Computed values

With r2SCAN, we obtain for K2PtCl6-type Rb$_2$TiCl$_6$ a calculated largest gap near E$_F$ of 2.472 eV and a calculated HOMO-LUMO gap of 2.472 eV.

Calculations on Sb replacing Zn in ZnGa$_2$Se$_4$ [I$\bar{4}$] (under +3% of biaxial strain in the (001) plane, 1 in 5) with HSE06 yield a calculated largest gap near E$_F$ of 1.813 eV, a calculated HOMO-LUMO gap of 0.019 eV and a max. atomic spin moment m$_s$ of 0.046 μB. Experimentally, undoped ZnGa2Se4 (defect chalcopyrite, I-4) has a band gap of 2.2 eV (298 K, approximate).

With HSE06, we obtain for triclinic Mg$_2$B$_2$O$_5$ a calculated largest gap near E$_F$ of 6.957 eV and a calculated HOMO-LUMO gap of 6.957 eV.

With r2SCAN+D3(BJ), we obtain for a neutral Zr interstitial in Hf2ZrS4Se2 [C2/m] (27-atom cell) a calculated largest gap near E$_F$ of 0.510 eV and a calculated HOMO-LUMO gap of 0.000 eV.

Calculations on Ga substituting for Si in orthorhombic MgSiN2 [Pna21] (1 in 8) with RPBE (remark: doubtful: the moment doesn't fit the electron count, so bands are partly filled on this k-mesh) yield a calculated largest gap near E$_F$ of 4.019 eV and a calculated HOMO-LUMO gap of 0.000 eV. In the lab, undoped MgSiN2 (wurtzite-type superstructure, orthorhombic, Pna21) shows a band gap of 5.6 eV (powder, X-ray absorption and emission spectroscopy).

Calculations on Br(S) in Mg4SSeTe2 [#38] (1 of 4 replaced) with PBEsol yield a calculated largest gap near E$_F$ of 1.627 eV and a calculated HOMO-LUMO gap of 0.000 eV.

With r2SCAN, we obtain for a neutral C vacancy in Cs2PtC2 [P-3m1] (30-atom cell) a calculated largest gap near E$_F$ of 0.875 eV and a calculated HOMO-LUMO gap of 0.875 eV.

Calculations on Al2SeS [P-6m2] with PBE+D3 yield a calculated largest gap near E$_F$ of 1.202 eV and a calculated HOMO-LUMO gap of 1.202 eV.